Calculated properties

| Formula | Space group | System | Method | Cell volume per atom [Å3/atom] | lab value |
|---|---|---|---|---|---|
| disilver carbonate | P2₁/m | +4.5% biaxial strain in the (100) plane | PBEsol | 13.0 | unstrained Ag2CO3 (P21/m): volume = 12.57 Å³/atom (diffraction) |
| α-bismuth triselenide | - | +1% biaxial strain in the (0001) plane | LDA | 27.5 | unstrained Bi2Se3 (R-3m): volume = 28.38 Å³/atom (diffraction) |
| LaSc | P4/mmm | +1% biaxial strain in the (001) plane | LDA | 27.6 | - |
| ordered Zr₀.₅Ti₀.₅O₂ | P2₁/m | - | PBE | 11.2 | - |
| MgCdZn2O4 | Pm | - | MACE-MPA-0 (machine-learned potential) | 13.4 | - |
| ordered W₀.₂₅Mo₀.₇₅ | P2/m | +4.5% uniaxial strain along [100] | rVV10 | 16.5 | - |
| Ti₂Ir₃Pt₃B₂ | P4mm | - | r2SCAN | 14.5 | - |
| NaGa₄ | I4/mmm | - | r2SCAN | 19.6 | volume = 20.17 Å³/atom (diffraction) |
| ordered In₀.₅Al₀.₅N | Cm | - | PET-OMAD-S (machine-learned potential) | 12.8 | - |
| ordered Sn₀.₁₂₅Si₀.₈₇₅C | Cm | - | PBEsol | 11.0 | - |
| chromium(III) metaphosphate | Cc | - | PBE+U | 14.1 | volume = 11.93 Å³/atom (diffraction) |
| InAlS₃ | P6₃/mmc | at 6 GPa | PBE | 19.7 | - |
| rutile tungsten(IV) oxide | P4₂/mnm | -1.2% biaxial strain in the (001) plane | PBEsol | 10.8 | unstrained WO2 (P21/c): volume = 11.09 Å³/atom (diffraction) |
| TiNbC₂ | R3̄m | - | PET-OMat-S (machine-learned potential) | 10.8 | - |
| monoclinic cobalt monogermanide | - | +2.4% biaxial strain in the (001) plane | LDA | 12.9 | - |
| cubic aluminum monophosphide | - | -1.2% biaxial strain in the (110) plane | LDA | 19.8 | - |
| Ta₂TiC₃ | P3̄m1 | - | PBEsol | 10.6 | - |
| AuSbS2 | P3m1 | at 0.5 GPa | PET-MAD-S 1.6 (machine-learned potential) | 25.9 | - |
| tantalum(IV) carbide | P6₃mc | - | PBEsol | 13.8 | TaC (Fm-3m): volume = 11.04 Å³/atom (diffraction) |
| Cs₄Si₃S₃ | Fmm2 | - | PET-OMAD-S (machine-learned potential) | 33.8 | - |
| Pb₂TiSnO₆ | Pmm2 | - | r2SCAN | 13.1 | - |
| ordered TiGe₀.₅Si₁.₅ | C2 | -3% biaxial strain in the (001) plane | PBEsol | 13.5 | - |
| Sr₂HfPbO₆ | P4/mmm | - | MACE-MPA-0 (machine-learned potential) | 14.9 | - |
| double perovskite barium nickel tungstate | - | - | r2SCAN | 13.2 | volume = 13.12 Å³/atom (diffraction) |